With r²SCAN, we obtain for monoclinic Bi2Ge3S6 (space group C2/m) a volume per atom of 24 Å³/atom.
Experimentally, AgSb2F12 (P-1) has a volume of 14.65 Å³/atom (diffraction). With r2SCAN+rVV10, we obtain for triclinic AgSb2F12 (space group P-1) a volume per atom of 14 Å³/atom.